DFT results

Task: estimate the r2SCAN+rVV10 result for HfVGeO6 (space group P3m1) (at 10 GPa).
Answer: magnetic moment per atom 0.11 μ_B/atom

Task: estimate the LDA result for cubic BaZrO3 (space group Pm-3m) (at 4.5 GPa).
Answer: atomic volume 14.0 Å^3/atom
In the lab, BaZrO3 (Pm-3m) at ambient pressure shows a volume of 14.73 Å³/atom (diffraction).

Q: What does HSE06+D3(BJ) give for TiSiC2 (space group Cm) (at 1.5 GPa)?
A: The calculated minimum direct band gap is 1.698 eV.

Q: What does PBE give for TiWAl4 (space group F222)?
A: The calculated E_gap is 0.00 eV.

Q: What does PBE give for rhombohedral double perovskite Ba2BiTaO6 (+2% uniaxial strain along [0001])?
A: The calculated minimum direct band gap is 2.574 eV.
When Ba2BiTaO6 (R-3) is measured, the band gap is 3.2 eV (film, 40 nm, optical absorption).

Task: estimate the HSE06@PBE result for ruthenium monosilicide (RuSi) (space group F-43m).
Answer: calculated minimum direct band gap 0.364 eV
Experimentally, RuSi (P213) has a band gap of 0.26 eV (electrical transport).

Task: estimate the revTPSS result for Pb8S3Se3Te2 (space group Pm).
Answer: electron band mass 0.35 m0

Task: estimate the LDA result for fcc platinum.
Answer: N(E) within ~0.2 eV of E_F 1.734 states/eV per atom, average band velocity magnitude at E_F 4.427 10⁵ m/s, polycrystalline shear modulus in the Voigt-Reuss-Hill approximation 77.11 GPa, Young's modulus (Voigt–Reuss–Hill average) 214.2 GPa, elastic stiffness coefficient c11 394.0 GPa and elastic stiffness coefficient c12 283.9 GPa
Experiment gives it a shear modulus of 61 GPa (fcc), a Young's modulus of 171 GPa (fcc, 293 K, static), a C11 of 347 GPa (fcc) and a C12 of 250.7 GPa (cubic, single crystal).

Q: What does r2SCAN+D3(BJ)-ATM give for MgZnHgTe3 (space group C222)?
A: The directionally averaged hole effective mass (harmonic mean) is 0.258 m0.

Q: What does PW91 give for cubic ReO3 (space group Pm-3m)?
A: The average band velocity magnitude at E_F is 8.572 10⁵ m/s.

Q: What does PBE+D3 give for SnSiS4 (space group P2) (remark: doubtful)?
A: The directionally averaged hole effective mass (harmonic mean) is 1.599 m0.

Task: estimate the r2SCAN result for CaBe2As2 (space group P-3m1) (+2% uniaxial strain along [0001], other dimensions held).
Answer: calculated E_gap 0.99 eV

Task: estimate the r2SCAN result for CdZnSe2 (space group P6_3mc) (+3% biaxial strain in the (0001) plane) (remark: without LO-TO splitting).
Answer: ω_max(Γ) 228 cm^-1

Task: estimate the PBEsol result for a free-standing 2D crystal of CdTiCl6 (+2.4% biaxial strain in its plane).
Answer: mean NN distance 2.383 angstrom, geometric thickness (center to center of the outermost atoms) 2.760 angstrom, minimum first-shell distance around Cd 2.621 angstrom and maximum first-shell Cd–neighbour separation r_max 2.621 angstrom

Task: estimate the PBEsol result for titanium(IV) oxide (TiO2) (space group P6_222).
Answer: atomic volume 19.6 Å^3/atom
When TiO2 (P42/mnm) is measured, the volume is 10.40 Å³/atom (diffraction).

Q: What does PBE give for MoAl2 (space group P4/mmm) (+1.5% biaxial strain in the (001) plane, other dimensions held)?
A: The N(E) within ~0.2 eV of E_F is 0.510 states/eV per atom, the average band velocity magnitude at E_F is 3.989 10⁵ m/s, the strain energy E_s is 5.964 meV per atom and the mean in-plane stress (negative in compression) is 3.200 GPa.

Q: What does PET-MAD-S 1.6 (machine-learned potential) give for Al2SnWO8 (space group Cm)?
A: The lowest zone-center optical phonon frequency (negative if imaginary) is 52.33 cm^-1.

Q: What does SevenNet-l3i5+D3(BJ) (machine-learned potential) give for In2Ga3N5 (space group R3m)?
A: The polycrystalline shear modulus in the Voigt-Reuss-Hill approximation is 66.08 GPa, the Young's modulus (Voigt–Reuss–Hill average) is 173.4 GPa, the elastic stiffness coefficient c11 is 263.0 GPa, the elastic stiffness coefficient c12 is 105.8 GPa, the elastic stiffness coefficient c13 is 84.83 GPa and the elastic stiffness coefficient c33 is 305.7 GPa.

Q: What does PET-OMAD-S (machine-learned potential) give for Zr2VCN2 (space group P3m1)?
A: The formation energy is -1.39 eV per atom.

Task: estimate the vdW-DF-cx result for W4PtSi7 (space group Amm2) (at 4 GPa).
Answer: N(E) within ~0.4 eV of E_F 0.423 states/eV per atom

Q: What does rSCAN give for Ge7Si3 (space group R3m) (at 2 GPa)?
A: The directionally averaged hole effective mass (harmonic mean) is 0.127 m0.

Q: What does PBEsol give for AlBN2 (space group P-4m2) (-1% biaxial strain in the (110) plane)?
A: The strain perpendicular to the (110) plane is 0.926 %.

Q: What does PBEsol give for W2Mo3N5 (space group P-6m2) (-0.8% biaxial strain in the (0001) plane)?
A: The mean in-plane stress (negative in compression) is -5.497 GPa.

Q: What does PBEsol give for Mg3ZnO4 (space group C2/m) (-3.6% biaxial strain in the (001) plane)?
A: The maximum first-shell Zn–neighbour separation r_max is 2.186 angstrom and the strain perpendicular to the (001) plane is 2.591 %.